First-principles data

Q: What does r2SCAN+rVV10 give for Si3As4 (P-43m)?
A: The cell volume per atom is 21.4 Å^3/atom.

Task: estimate the DFT-r2SCAN result for intermetallic Ba4Cd3Sn (R-3m).
Answer: cell volume per atom 38.3 Å^3/atom

Task: estimate the DFT-r2SCAN result for K2ZnSiTe4 (I-42m).
Answer: heat of formation -0.74 eV atom⁻¹

Q: What does DFT-r2SCAN give for titanium iron arsenide (TiFeAs) (P-62m)?
A: The calculated density is 7.11 g/cm³, the signed distance to the hull of all other phases (positive above) is 28 meV atom⁻¹, the E_coh is 4.75 eV atom⁻¹ and the N(EF) is 0.48 per eV per atom.

Q: What does DFT-r2SCAN give for the (001) facet of RbGe3As3 (Pnma)?
A: The surface formation energy is 0.27 J/m².

Task: estimate the DFT-r2SCAN result for Kurrol's salt (NaPO3) (P21/c).
Answer: cell volume per atom 12.9 Å^3/atom
Measurements on it find a volume of 13.12 Å³/atom (diffraction).

Q: What does DFT-r2SCAN give for zinc beryllium sulfide (Zn4BeS5) (I-4m2)?
A: The magnetic moment per atom is 0.00 μ_B/atom.

Q: What does DFT-r2SCAN give for Hf4BN2 (R-3m)?
A: The heat of formation is -1.32 eV atom⁻¹.

Q: What does DFT-r2SCAN give for the (40-1) facet of titanium vanadium carbide (Ti2V3C4) (C2/m)?
A: The work function is 4.04 eV.

Task: estimate the DFT-r2SCAN result for the (101) facet of tantalum boride (Ta5B6) (Cmmm).
Answer: work function 4.29 eV

Task: estimate the r2SCAN+DMFT at 600 K with a fixed double counting, paramagnetic result for intermetallic Y2FeCo2 (Cmce) (double counting: fixed, bands: r2scan, kelvin: 600).
Answer: DMFT bandgap Eg in the PM phase 0.0 eV, largest long-lived local moment of the paramagnet along a single axis from dynamical mean-field theory 1.39 μB and largest single-axis instantaneous local moment from dynamical mean-field theory 2.15 μB

Q: What does DFT-HSE06 give for magnesium beryllium hydride (MgBe2H6) (Ibam)?
A: The calculated lowest direct bandgap is 6.16 eV.

Task: estimate the DFT-r2SCAN result for calcium aluminum nitride (Ca3AlN3) (P21/c).
Answer: calculated density 3.09 g/cm³, signed distance to the hull of all other phases (positive above) -8 meV atom⁻¹ and E_coh 4.67 eV atom⁻¹
In the lab, it shows a density of 2.993 g/cm³ (monoclinic, single crystal, calculated from X-ray cell).

Task: estimate the G₀W₀@r2SCAN result for TiSiO4 (titanium orthosilicate) (F-43m).
Answer: calculated Eg^dir (G0W0+SOC) 7.67 eV and calculated minimum direct gap minus fundamental gap from G0W0 with spin-orbit coupling 0.26 eV

Task: estimate the r2SCAN+rVV10 result for RbSn3As3 (Pnma).
Answer: calculated density 5.28 g/cm³, signed distance to the hull of all other phases (positive above) -46 meV atom⁻¹ and E_coh 3.25 eV atom⁻¹

Task: estimate the DFT-r2SCAN result for holmium titanium germanide (HoTiGe) (P4/nmm).
Answer: cell volume per atom 20.7 Å^3/atom
When HoTiGe (P4/nmm) is measured, the volume is 20.30 Å³/atom (diffraction).

Q: What does r2SCAN+U give for olivine MnFeSiO4?
A: The largest atom-resolved magnetic moment is 4.22 μB, the magnetization is 0.00 T and the energy of the lowest non-ferromagnetic order relative to the ferromagnetic state is -18 meV per magnetic atom.

Q: What does r2SCAN+U give for sodium molybdenum oxide (Na3MoO4) (Pmn21) (remark: the magnetic order is undecided)?
A: The largest atom-resolved magnetic moment is 0.44 μB, the magnetization is 0.09 T and the energy of the lowest non-ferromagnetic order relative to the ferromagnetic state is 0.0 meV per magnetic atom.

Q: What does diffusion Monte Carlo on cohesion (with LDA's fixed nodes) give for SbSiTe3 (R-3)?
A: The E_coh (DMC) is 2.98 eV atom⁻¹.

Q: What does DFT-r2SCAN give for orthorhombic MnCoSi?
A: The K0 is 168 GPa.

Task: estimate the DFT-r2SCAN result for the (130) surface of Sc2Ni2Sn (Cmmm) (no spin).
Answer: work function 4.08 eV

Q: What does DFT-r2SCAN give for AlCrSbO6 (P42nm)?
A: The largest atom-resolved magnetic moment is 1.72 μB, the magnetization is 0.00 T and the energy of the lowest non-ferromagnetic order relative to the ferromagnetic state is -3 meV per magnetic atom.

Q: What does DFT-r2SCAN give for barium manganese oxide (Ba2Mn2O5) (Imma)?
A: The heat of formation is -2.50 eV atom⁻¹.

Task: estimate the DFT-r2SCAN result for Heusler Co2FeSn.
Answer: cell volume per atom 13.2 Å^3/atom

Task: estimate the AFQMC on cohesion (with the RPA's size correction) result for BaBeSiO4 (Cm).
Answer: E_coh (AFQMC) 6.26 eV atom⁻¹ and correlation fraction of the cohesive energy (E_coh^corr/E_coh) 28 %

Task: estimate the DFT-r2SCAN result for technetium silicide (Tc2Si) (P21/m).
Answer: cell volume per atom 13.6 Å^3/atom

Q: What does r2SCAN+rVV10 give for L21 YPd2In?
A: The shear modulus G is 36.6 GPa and the modulus of elasticity in tension is 99.6 GPa.

Q: What does r2SCAN+DMFT at 600 K with a fixed double counting, paramagnetic give for A15 V3Pd (double counting: fixed, kelvin: 600)?
A: The DMFT bandgap Eg in the PM phase is 0.0 eV, the DMFT quasiparticle mass enhancement m*/mb is 1.33, the linear specific-heat coefficient γ (DMFT, per f.u.) is 22.8 mJ/(mol K²), the largest long-lived local moment of the paramagnet along a single axis from dynamical mean-field theory is 0.32 μB and the largest single-axis instantaneous local moment from dynamical mean-field theory is 1.91 μB.
In the lab, V3Pd (A15, Pm-3n) shows a band gap of 0 eV (a metal, no gap).

Task: estimate the G0W0 with the Wannier-Mott model (from r2SCAN) result for CsSnSbTe3 (P21/m) (remark: with the binding by the Wannier-Mott model).
Answer: calculated G0W0+BSE optical gap 1.30 eV and G0W0-BSE energy of the first direct exciton 1.34 eV

Q: What does DFT-HSE06 give for MgAl2GeN4 (I-42m)?
A: The calculated lowest direct bandgap is 4.73 eV, the calculated density is 3.90 g/cm³ and the signed distance to the hull of all other phases (positive above) is 41 meV atom⁻¹.

Q: What does r2SCAN+rVV10 give for Li2ZnSnTe4 (I-4)?
A: The magnetic moment per atom is 0.00 μ_B/atom.

Q: What does DFT-r2SCAN give for the (101) surface of Cu2Au5 (C2/c)?
A: The surface formation energy is 1.04 J/m².